Computed values

Calculations on Rb3TlCl4 (space group I4/mmm, no. 139) (-1.5% biaxial strain in the (100) plane) with r²SCAN+SOC yield a theoretical lowest direct band-gap energy E_dir of 3.553 eV.
With LDA, we obtain for RbCa2BO3Br2 (space group R32, no. 155) a theoretical lowest direct band-gap energy E_dir of 3.968 eV.
In experiments on MgZn2O3 (alloy, P63mc), the band gap is 3.99 eV (film, optical transmission). Calculations on MgZn2O3 (space group Immm, no. 71) with LAK yield a theoretical lowest direct band-gap energy E_dir of 3.340 eV.
Calculations on Ge2BiGaSe5 (space group Cm, no. 8) with GW (G₀W₀@r²SCAN) yield a theoretical lowest direct band-gap energy E_dir of 1.289 eV.
Calculations on AlB4N5 (space group R3m, no. 160) (+0.5% biaxial strain in the (0001) plane) with HSE06 yield a theoretical lowest direct band-gap energy E_dir of 5.598 eV.
Calculations on Rb4I3BrF4 (space group Amm2, no. 38) (+0.5% uniaxial strain along [001]) with CAM-B3LYP yield a theoretical lowest direct band-gap energy E_dir of 5.777 eV.
Calculations on CuGa3P2Te2 (space group P-4m2, no. 115) (on the lattice of CuGa3P2Se2) with AM05 yield a theoretical lowest direct band-gap energy E_dir of 0.222 eV.
Experiment gives unstrained SiC (cubic, F-43m) a smallest direct gap of 6.0 eV (300 K). Calculations on 27R-silicon carbide (space group R3m, no. 160) (-1.6% biaxial strain in the (0001) plane) with HSE06 yield a theoretical lowest direct band-gap energy E_dir of 4.202 eV.
With HSEsol, we obtain for Cd2HgSe3 (space group Cc, no. 9) (-1.5% biaxial strain in the (001) plane) a theoretical lowest direct band-gap energy E_dir of 0.855 eV, a strain energy per atom of 3.659 meV atom⁻¹ and an average in-plane normal stress (+ tensile, − compressive) of -1.405 GPa.
With HSE06, we obtain for CsKSb2SSe3 (space group P1, no. 1) a theoretical lowest direct band-gap energy E_dir of 2.361 eV.
With Hartree-Fock, we obtain for GeO (space group Imm2) (at 1 GPa) a theoretical lowest direct band-gap energy E_dir of 9.036 eV.
Calculations on Rb2K3AgO2Te (space group Pmm2, no. 25) (+3% biaxial strain in the (100) plane) with PBEsol yield a theoretical lowest direct band-gap energy E_dir of 1.416 eV.
Calculations on BaHBrCl (space group Pm) (at 4 GPa) with r2SCAN yield a theoretical lowest direct band-gap energy E_dir of 5.683 eV.
Calculations on SnPbTe2 (space group R-3m) with HISS yield a theoretical lowest direct band-gap energy E_dir of 0.812 eV.
With mBJ, we obtain for In2Ti2O7 (space group C2/m, no. 12) (-3% biaxial strain in the (001) plane, other dimensions held) a theoretical lowest direct band-gap energy E_dir of 4.489 eV.
With DD-RSH-CAM, we obtain for Al2SSe2 (space group Imm2, no. 44) (on the lattice of Ga2SSe2) a theoretical lowest direct band-gap energy E_dir of 3.772 eV.
Measurements on BeTe (zinc blende, F-43m) find a smallest direct gap of 4.1 eV (300 K, optical reflection). With LDA, we obtain for BeTe (space group P42/mnm) a theoretical lowest direct band-gap energy E_dir of 2.209 eV.
With optB88-vdW, we obtain for LuYTl2Te3S (space group Pm) (on the lattice of LaYTl2Te3S) a theoretical lowest direct band-gap energy E_dir of 1.284 eV.
With M05, we obtain for BeZnTe2 (space group P3m1, no. 156) (-0.75% biaxial strain in the (0001) plane) a theoretical lowest direct band-gap energy E_dir of 3.585 eV.
With r²SCANh, we obtain for SiGe (space group Fmmm) a theoretical lowest direct band-gap energy E_dir of 0.821 eV.
Calculations on MgZnSeS (space group P1) with GLLB-SC yield a theoretical lowest direct band-gap energy E_dir of 3.467 eV.
With MS-PBEl, we obtain for Li2Nb2Se3O (space group P3m1, no. 156) a theoretical lowest direct band-gap energy E_dir of 1.210 eV.
Experiment gives unstrained Ga2O3 (β, C2/m) a smallest direct gap of 4.9 eV (ARPES). With HSE06, we obtain for β-gallia (-3% biaxial strain in the (001) plane) a theoretical lowest direct band-gap energy E_dir of 4.458 eV.
With PBEsol+U, we obtain for MgZnGeS4 (space group I-4) (-1.2% uniaxial strain along [110]) a theoretical lowest direct band-gap energy E_dir of 2.404 eV.
When Cd5SeTe4 (alloy, F-43m) is measured, the band gap is 1.43 eV (photoluminescence). With HISS, we obtain for Cd5SeTe4 (space group I-4m2, no. 119) a theoretical lowest direct band-gap energy E_dir of 1.755 eV.
Calculations on Al2PSbO8 (space group Cmmm, no. 65) with HSE06 yield a theoretical lowest direct band-gap energy E_dir of 3.978 eV.
Calculations on Y5LaN6 (space group C2/m, no. 12) with HISS yield a theoretical lowest direct band-gap energy E_dir of 1.802 eV.
In experiments on ScVO4 (I41/amd), the optical gap is 3.49 eV (77 K, lowest band of the luminescence excitation spectrum). Calculations on scandium vanadate (space group P2/c, no. 13) with HLE17 yield a theoretical lowest direct band-gap energy E_dir of 2.064 eV.
Calculations on Al4Se3S3 (space group Cm, no. 8) (+1% uniaxial strain along [001], other dimensions held) with revPBE0 yield a theoretical lowest direct band-gap energy E_dir of 3.284 eV.
Calculations on BeZn5SSe5 (space group Pm, no. 6) (at 1.5 GPa) with HSE06 yield a theoretical lowest direct band-gap energy E_dir of 2.845 eV.
With B1WC, we obtain for Sr3CaBr8 (space group I4/mmm, no. 139) a theoretical lowest direct band-gap energy E_dir of 5.112 eV.
Calculations on CdMgSSe (space group R3m, no. 160) (+1.5% biaxial strain in the (0001) plane) with DD-r²SCANH yield a theoretical lowest direct band-gap energy E_dir of 2.740 eV.